Computed values

When FeF3 (Fd-3m) is measured, the ordered moment is 3.32 μB (for Fe, by neutron scattering). With DFT (LDA), we obtain for ReO3-type iron trifluoride [No. 221] (spin-parallel state) a density of states within about 0.4 eV of the Fermi level of 0.528 states/eV per atom, a spin polarisation near the Fermi level of -45.73 % and a largest spin moment on one atom of 3.225 μB.
With DFT-r2SCAN, we obtain for Ir8Li3HgGe4 [I4/mmm] (remark: doubtful) a density of states within about 0.4 eV of the Fermi level of 0.228 states/eV per atom.
Calculations on ZrNbSe3Te [No. 6] with MS-PBEl yield a density of states within about 0.4 eV of the Fermi level of 0.491 states/eV per atom.
With DFT-r2SCAN, we obtain for TiSn3S4Te4 [C2] (-1.5% biaxial strain in the (100) plane) a density of states within about 0.4 eV of the Fermi level of 0.340 states/eV per atom, an energy relative to the unstrained cell of 1.472 meV/atom and a mean in-plane stress, positive in tension of -0.559 GPa.